DFT results

Calculations on Sr2ZrIrO6 in C2/m (at 6 GPa) with hybrid DFT (HSE06) yield a largest local spin magnetic moment μ$_{spin}$ of 0.574 Bohr magnetons.

With hybrid DFT (HSE06), we obtain for KRuBi2O6 in R3 (-1.2% biaxial strain in the (0001) plane) a largest local spin magnetic moment μ$_{spin}$ of 2.032 Bohr magnetons.

Calculations on Ca$_{2}$NiO$_{4}$ in Fd$\bar{3}$m (lattice parameters set to Sr$_{2}$NiO$_{4}$ values) with DFT (PBEsol) yield a largest local spin magnetic moment μ$_{spin}$ of 1.967 Bohr magnetons.

With DFT (r2SCAN), we obtain for Ba2IrO4 in P4/mmm a largest local spin magnetic moment μ$_{spin}$ of 1.680 Bohr magnetons. Experiment gives Ba2IrO4 (I4/mmm) an ordered moment of 0.34 μB (for Ir, muon spin rotation).

With PBEsol+SOC, we obtain for NaCrSe$_{2}$ in R$\bar{3}$m a largest local spin magnetic moment μ$_{spin}$ of 2.967 Bohr magnetons and a largest orbital moment magnitude on any atom of 0.005 Bohr magnetons. Measurements on NaCrSe2 (R-3m) find an ordered moment of 2.3 μB (for Cr, neutron diffraction).

With PBEsol+U, we obtain for SrCrO$_{2}$ in P4/mmm a largest local spin magnetic moment μ$_{spin}$ of 2.920 Bohr magnetons.

Calculations on Na5CoSeO2 in P4/mmm with MS-PBEl yield a largest local spin magnetic moment μ$_{spin}$ of 1.793 Bohr magnetons.

With rMS-RPBEl, we obtain for CsRb$_{2}$MnO$_{4}$ in I$\bar{4}$2m a largest local spin magnetic moment μ$_{spin}$ of 1.638 Bohr magnetons.

Calculations on FeBr3 in R-3 with r2SCAN+rVV10 yield a largest local spin magnetic moment μ$_{spin}$ of 3.949 Bohr magnetons. In the lab, it shows an ordered moment of 4.9 μB (single crystal, for Fe, 4.8 K, single-crystal neutron diffraction).

With LDA+U+SOC, we obtain for CmCl3 in P63/m a largest local spin magnetic moment μ$_{spin}$ of 6.421 Bohr magnetons and a largest orbital moment magnitude on any atom of 0.110 Bohr magnetons.

With rSCAN, we obtain for CrRuP in Pnma (at a pressure of 7.5 GPa) a largest local spin magnetic moment μ$_{spin}$ of 3.111 Bohr magnetons and a median of the optical transition energies of 2.027 eV.

With hybrid DFT (HSE06), we obtain for Ni$_{2}$CrAl$_{3}$O$_{8}$ in R$\bar{3}$m a largest local spin magnetic moment μ$_{spin}$ of 2.910 Bohr magnetons.